Computed values

We ran rev-vdW-DF2 on AlBN2 (Pm) (shear strain of +5.4% between the [010] and [100] directions) and found that its modulus of rigidity (Hill average) is 75.95 GPa, its VRH Young's modulus is 192.4 GPa, its strain energy Es is 2.593 meV per atom, its tangential stress is 1.610 GPa and its Poisson's ratio (Hill) is 0.267.
When antifluorite Rb2Te (Fm-3m) is calculated with DFT-PBEsol, the modulus of rigidity (Hill average) is 5.68 GPa, the VRH Young's modulus is 14.84 GPa, the C11 is 21.09 GPa, the C12 is 8.61 GPa, the C44 is 5.34 GPa and the highest phonon frequency at q = 0 for the cell used in the calculation is 82.98 cm^-1.
We ran PET-OMAD-S (machine-learned potential) on MgZn2Te3 (P3m1) and found that its modulus of rigidity (Hill average) is 17.95 GPa, its VRH Young's modulus is 47.28 GPa, its C11 is 70.69 GPa, its C12 is 29.97 GPa, its C13 is 26.78 GPa and its C33 is 78.74 GPa.
When ordered TaAs0.5P0.5 (Pc) is calculated with PET-OMAD-S (machine-learned potential), the modulus of rigidity (Hill average) is 99.68 GPa, the VRH Young's modulus is 255.0 GPa, the highest phonon frequency at q = 0 for the cell used in the calculation is 378.2 cm^-1, the ΔH_mix relative to TaP (I41md) and TaAs (I41md) is 16.72 meV per atom, the Poisson's ratio (Hill) is 0.279 and the longitudinal sound speed in the polycrystalline material is 5.221 km/s.
We ran DFT-PBEsol on AlBP2 (R3m) ((11-20) in-plane biaxial strain of -1.5%) and found that its modulus of rigidity (Hill average) is 72.62 GPa, its VRH Young's modulus is 180.8 GPa, its strain energy Es is 6.321 meV per atom, its avg. in-plane stress (+ = tension) is -4.160 GPa and its Poisson's ratio (Hill) is 0.245.
We ran PET-OMAD-S (machine-learned potential) on Sc3RhAu2 (P-3m1) and found that its modulus of rigidity (Hill average) is 42.03 GPa, its VRH Young's modulus is 112.7 GPa, its highest phonon frequency at q = 0 for the cell used in the calculation is 234.0 cm^-1, its ΔH_mix relative to ScRh (Pm-3m) and ScAu (Pm-3m) is 33.22 meV per atom, its Poisson's ratio (Hill) is 0.341 and its longitudinal sound speed in the polycrystalline material is 4.229 km/s.
We ran DFT (LDA) on Cs2RbI3 (P-3m1) and found that its modulus of rigidity (Hill average) is 10.07 GPa, its VRH Young's modulus is 25.32 GPa, its highest phonon frequency at q = 0 for the cell used in the calculation is 76.15 cm^-1, its ΔH_mix relative to CsI (Pm-3m) and RbI (Pm-3m) is 4.043 meV per atom, its Poisson's ratio (Hill) is 0.258 and its longitudinal sound speed in the polycrystalline material is 2.529 km/s.
When Cd2HgS3 (P3m1) is calculated with DFT-PBEsol, the modulus of rigidity (Hill average) is 17.04 GPa, the VRH Young's modulus is 46.79 GPa, the C11 is 90.39 GPa, the C12 is 49.99 GPa and the C13 is 44.09 GPa.
When ordered Si0.5Ge0.5 (P3m1) is calculated with DFT-PBEsol, the modulus of rigidity (Hill average) is 57.16 GPa, the VRH Young's modulus is 138.9 GPa, the C11 is 166.0 GPa, the C12 is 44.28 GPa and the C13 is 34.19 GPa.
When BN (F-43m) (under uniaxial strain of -3% in the [110] direction) is calculated with DFT-PBEsol, the modulus of rigidity (Hill average) is 403.5 GPa, the VRH Young's modulus is 916.4 GPa, the strain energy Es is 15.99 meV per atom, the uniaxial normal stress (compression negative) is -29.68 GPa and the Poisson's ratio (Hill) is 0.136. Experiment gives unstrained BN (cubic, F-43m) a shear modulus of 405 GPa (polycrystal, 298 K, binderless sintered, grain size 2-12 um), a Young's modulus of 850 GPa (polycrystal, bulk, 100 nm indent depth, nanoindentation) and a Poisson's ratio of 0.15.
When TaNbB2 (P4/mmm) is calculated with PET-OMAD-S (machine-learned potential), the modulus of rigidity (Hill average) is 164.0 GPa, the VRH Young's modulus is 398.8 GPa, the C11 is 445.2 GPa, the C12 is 170.2 GPa, the C13 is 87.81 GPa and the C33 is 525.1 GPa.
When Hf2Si (I4/mcm) is calculated with PET-OMAD-S (machine-learned potential), the modulus of rigidity (Hill average) is 77.38 GPa, the VRH Young's modulus is 192.5 GPa, the C11 is 218.4 GPa, the C12 is 82.21 GPa, the C13 is 80.74 GPa and the C33 is 203.2 GPa.
When BaCu2Se2 (I4/mmm) is calculated with PET-OMAD-S (machine-learned potential), the modulus of rigidity (Hill average) is 23.74 GPa, the VRH Young's modulus is 62.88 GPa, the C11 is 107.0 GPa, the C12 is 25.45 GPa, the C13 is 45.14 GPa and the C33 is 91.42 GPa.
We ran PET-OMAD-S (machine-learned potential) on ordered AlP0.5Sb0.5 (R3m) and found that its modulus of rigidity (Hill average) is 30.27 GPa, its VRH Young's modulus is 78.38 GPa, its C11 is 104.4 GPa, its C12 is 43.40 GPa, its C13 is 37.84 GPa and its C33 is 126.8 GPa.
When WMoC (P3m1) is calculated with PET-OMat-S (machine-learned potential), the modulus of rigidity (Hill average) is 139.3 GPa, the VRH Young's modulus is 358.2 GPa, the C11 is 465.2 GPa, the C12 is 148.5 GPa, the C13 is 198.6 GPa and the C33 is 493.8 GPa.
We ran PET-OMAD-S (machine-learned potential) on ordered CdTe0.5S0.5 (P-4m2) and found that its modulus of rigidity (Hill average) is 14.48 GPa, its VRH Young's modulus is 39.49 GPa, its highest phonon frequency at q = 0 for the cell used in the calculation is 252.3 cm^-1, its ΔH_mix relative to CdTe (F-43m) and CdS (F-43m) is 35.32 meV per atom, its Poisson's ratio (Hill) is 0.363 and its longitudinal sound speed in the polycrystalline material is 3.515 km/s.
When InAl2NAs2 (I-4m2) is calculated with PET-OMAD-S (machine-learned potential), the modulus of rigidity (Hill average) is 34.50 GPa, the VRH Young's modulus is 91.42 GPa, the C11 is 145.7 GPa, the C12 is 62.69 GPa, the C13 is 71.59 GPa and the C33 is 95.02 GPa.
We ran PET-MAD-S 1.6 (machine-learned potential) on AuAgIn (F-43m) and found that its modulus of rigidity (Hill average) is 2.53 GPa, its VRH Young's modulus is 7.50 GPa, its C11 is 80.89 GPa, its C12 is 74.61 GPa, its C44 is 2.19 GPa and its Poisson's ratio (Hill) is 0.484.
We ran DFT-PBEsol on wurtzite GaN (P63mc) (-0.75% biaxial strain in the (0001) plane) and found that its modulus of rigidity (Hill average) is 107.4 GPa, its VRH Young's modulus is 273.2 GPa, its C11 is 358.1 GPa, its C12 is 141.5 GPa and its C13 is 99.33 GPa. Experimentally, unstrained GaN (P63mc) has a Young's modulus of 308 GPa (single crystal). Experimentally, unstrained GaN (hexagonal, P63mc) has a shear modulus of 121 GPa (Voigt average of measured single-crystal stiffnesses). Experimentally, unstrained GaN (wurtzite, P63mc) has a C11 of 390 GPa (single crystal, bulk), a C12 of 141 GPa (300 K) and a C13 of 106 GPa.
When Cr3Mo (Fm-3m) is calculated with PET-OMAD-S (machine-learned potential), the modulus of rigidity (Hill average) is 91.66 GPa, the VRH Young's modulus is 245.2 GPa, the highest phonon frequency at q = 0 for the cell used in the calculation is 281.2 cm^-1, the alloy formation energy referenced to the Im-3m phases of chromium and molybdenum is 48.61 meV per atom, the Poisson's ratio (Hill) is 0.338 and the longitudinal sound speed in the polycrystalline material is 6.612 km/s.
We ran DFT-PBEsol on ordered GaP0.25As0.25Sb0.5 (I-42m) and found that its modulus of rigidity (Hill average) is 36.88 GPa, its VRH Young's modulus is 92.20 GPa, its C11 is 96.50 GPa, its C12 is 43.87 GPa, its C13 is 43.73 GPa and its C33 is 97.25 GPa.
When CoAl3 (P4/mmm) is calculated with PET-OMAD-S (machine-learned potential), the modulus of rigidity (Hill average) is 39.89 GPa, the VRH Young's modulus is 106.5 GPa, the C11 is 239.2 GPa, the C12 is 65.06 GPa, the C13 is 53.96 GPa and the C33 is 163.9 GPa.
When MoSiC2 (R3m) is calculated with PET-MAD-S 1.6 (machine-learned potential), the modulus of rigidity (Hill average) is 108.4 GPa, the VRH Young's modulus is 278.2 GPa, the C11 is 387.7 GPa, the C12 is 127.1 GPa, the C13 is 115.0 GPa and the C33 is 435.0 GPa.
We ran PET-OMAD-S (machine-learned potential) on AgAu (P4/mmm) and found that its modulus of rigidity (Hill average) is 38.14 GPa, its VRH Young's modulus is 104.5 GPa, its highest phonon frequency at q = 0 for the cell used in the calculation is 160.9 cm^-1, its alloy formation energy referenced to the Fm-3m phases of gold and silver is -57.90 meV per atom, its Poisson's ratio (Hill) is 0.370 and its longitudinal sound speed in the polycrystalline material is 3.503 km/s.
When zinc-blende CdTe (F-43m) is calculated with DFT-PBEsol, the modulus of rigidity (Hill average) is 14.03 GPa, the VRH Young's modulus is 37.83 GPa, the C11 is 52.83 GPa, the C12 is 35.85 GPa and the C44 is 19.64 GPa. Experimentally, CdTe (F-43m) has a shear modulus of 14.2 GPa, a Young's modulus of 37 GPa (zincblende), a C11 of 53.8 GPa (293 K), a C12 of 36.5 GPa (zinc blende) and a C44 of 20.18 GPa (zinc blende, 298 K).
We ran DFT-PBEsol on rock-salt NaCl (Fm-3m) (at 4 GPa) and found that its modulus of rigidity (Hill average) is 20.42 GPa, its VRH Young's modulus is 53.08 GPa, its C11 is 98.35 GPa, its C12 is 17.06 GPa and its C44 is 12.38 GPa. As measured, NaCl (Fm-3m) has a C44 of 13.3 GPa (at 4.2 K, on a single crystal). As measured, NaCl (Fm-3m) at ambient pressure has a shear modulus of 14.9 GPa. As measured, NaCl (NaCl type, Fm-3m) at ambient pressure has a C11 of 48.6 GPa (single crystal). As measured, NaCl (rock salt, Fm-3m) at ambient pressure has a Young's modulus of 40 GPa. As measured, NaCl (rock-salt, Fm-3m) at ambient pressure has a C12 of 13 GPa (298 K).
When zinc-blende InSb is calculated with PET-OMAD-S (machine-learned potential), the modulus of rigidity (Hill average) is 23.44 GPa, the VRH Young's modulus is 60.59 GPa, the C11 is 69.50 GPa, the C12 is 38.18 GPa, the C44 is 30.72 GPa and the Poisson's ratio (Hill) is 0.292. In experiments on it, the shear modulus is 24.2 GPa (zincblende, isotropic polycrystal average), the Young's modulus is 61.9 GPa (zincblende, isotropic polycrystal average), the C11 is 66.7 GPa (300 K), the C12 is 36.6 GPa (single crystal), the C44 is 30.71 GPa (single crystal, 300 K) and the Poisson's ratio is 0.27 (sphalerite).
We ran PET-OMAD-S (machine-learned potential) on HfPd2Li (Fm-3m) and found that its modulus of rigidity (Hill average) is 17.75 GPa, its VRH Young's modulus is 50.86 GPa, its C11 is 133.1 GPa, its C12 is 122.6 GPa, its C44 is 37.56 GPa and its Poisson's ratio (Hill) is 0.433.
We ran DFT-PBEsol on rock-salt BaSe (Fm-3m) ((001) in-plane biaxial strain of +2%) and found that its modulus of rigidity (Hill average) is 21.42 GPa, its VRH Young's modulus is 53.23 GPa, its strain energy Es is 7.945 meV per atom, its avg. in-plane stress (+ = tension) is 1.797 GPa and its Poisson's ratio (Hill) is 0.242.
When ordered Sn0.5Ge0.25Si0.25 (P-4m2) is calculated with DFT (LDA), the modulus of rigidity (Hill average) is 41.13 GPa, the VRH Young's modulus is 100.8 GPa, the C11 is 122.4 GPa, the C12 is 20.11 GPa and the C13 is 41.37 GPa.
We ran PET-OMAD-S (machine-learned potential) on ordered La3Al0.5In0.5N (Fm-3m) and found that its modulus of rigidity (Hill average) is 30.60 GPa, its VRH Young's modulus is 79.35 GPa, its highest phonon frequency at q = 0 for the cell used in the calculation is 329.9 cm^-1, its ΔH_mix relative to La3InN (Pm-3m) and La3AlN (Pm-3m) is -0.340 meV per atom, its Poisson's ratio (Hill) is 0.297 and its longitudinal sound speed in the polycrystalline material is 4.083 km/s.
We ran SevenNet-l3i5 (machine-learned potential) on TaMoC2 (P-6m2) and found that its modulus of rigidity (Hill average) is 154.0 GPa, its VRH Young's modulus is 390.4 GPa, its C11 is 471.4 GPa, its C12 is 190.9 GPa, its C13 is 140.8 GPa and its C33 is 643.8 GPa.